## Hf2W3N5 (I4/mmm, No. 139)
MACE-MPA-0 (machine-learned potential) results
lowest optical phonon at the zone centre (negative if imaginary): -98.46 cm⁻¹

## K2PbGeO4 (C2, No. 5)
PBEsol results
lowest optical phonon at the zone centre (negative if imaginary): 36.53 cm⁻¹
mean electronic relative permittivity: 3.824
long-wavelength refractive index (mean over directions): 1.956

## In5N2P2As (I-4m2, No. 119)
PBEsol results
lowest optical phonon at the zone centre (negative if imaginary): 37.86 cm⁻¹

## ordered RuGe0.2Si0.8 (R-3m, No. 166)
SevenNet-l3i5 (machine-learned potential) results
lowest optical phonon at the zone centre (negative if imaginary): 93.74 cm⁻¹

## Fe2PtPd2Ni3 (Pmm2, No. 25)
PET-OMat-S (machine-learned potential) results
lowest optical phonon at the zone centre (negative if imaginary): 101.5 cm⁻¹

## Al2CO (aluminum monoxycarbide) (P-6m2, No. 187), at 9 GPa
PBEsol results
lowest optical phonon at the zone centre (negative if imaginary): 310.9 cm⁻¹
mean electronic relative permittivity: 5.168
long-wavelength refractive index (mean over directions): 2.273
birefringence (extraordinary less ordinary index): 0.085
measured: Al2CO (hexagonal, P63mc) at ambient pressure: refractive index 2.11 (at 589 nm, in the basal plane)

## In5ScN6 (P31m, No. 157)
GFN1-xTB (tight binding) results
lowest optical phonon at the zone centre (negative if imaginary): 72.10 cm⁻¹

## ordered PbS0.75Se0.25 (R-3m, No. 166), -0.8% uniaxial strain along [0001]
PET-MAD-S 1.6 (machine-learned potential) results
lowest optical phonon at the zone centre (negative if imaginary): 34.26 cm⁻¹

## ordered Ga0.5Al0.5N (P3m1, No. 156), -2.4% biaxial strain in the (0001) plane, other dimensions held
PET-OMAD-S (machine-learned potential) results
lowest optical phonon at the zone centre (negative if imaginary): 168.4 cm⁻¹

## SrLaAlO4 (I4mm)
MACE-MPA-0 (machine-learned potential) results
lowest optical phonon at the zone centre (negative if imaginary): 110.3 cm⁻¹

## ScPO4 (I-4), on the lattice of AlPO4
PBEsol results
lowest optical phonon at the zone centre (negative if imaginary): 98.83 cm⁻¹

## Hf3Se2S4 (P-1, No. 2)
PET-OMAD-S+D3(BJ) (machine-learned potential) results
lowest optical phonon at the zone centre (negative if imaginary): 63.34 cm⁻¹

## ordered Ge0.25Si0.75 (R3m, No. 160), -1.2% biaxial strain in the (0001) plane
GFN1-xTB (tight binding) results
lowest optical phonon at the zone centre (negative if imaginary): 78.53 cm⁻¹

## BiSbS3, sheet
RPBE results
lowest optical phonon at the zone centre (negative if imaginary): 44.93 cm⁻¹

## wurtzite InP (P63mc), +0.8% uniaxial strain along [1-100]
Vashishta (force field) results
lowest optical phonon at the zone centre (negative if imaginary): 75.71 cm⁻¹

## SrFCl (P4/nmm), on the lattice of BaFCl
PBEsol results
lowest optical phonon at the zone centre (negative if imaginary): 57.45 cm⁻¹
mean electronic relative permittivity: 2.786
long-wavelength refractive index (mean over directions): 1.669
birefringence (extraordinary less ordinary index): -0.018
measured: unstrained SrFCl (P4/nmm): electronic permittivity 2.645 (along c), refractive index 1.651 (at 589 nm, middle principal value)